Computed values

Calculations on Fe2 Ni3 Pd1 Pt2 [Pmm2] (ε_[001] = -3%, uniaxial) with DFT-PBEsol yield an average volume per atom of 12 Å³/atom.
Calculations on Cl12 Cs4 Ge1 Ti1 [R-3m] with SevenNet-0 (machine-learned potential) yield an average volume per atom of 33 Å³/atom.
With DFT-PBE, we obtain for Al3 Fe1 Y10 [P63/mmc] an average volume per atom of 27 Å³/atom.
With DFT-PBE, we obtain for cubic TiS2 [Fd-3m] (ε_biax = +2.25% in the (001) plane) an average volume per atom of 20 Å³/atom. Experiment gives unstrained TiS2 (C2/m) a volume of 39.12 Å³/atom (diffraction).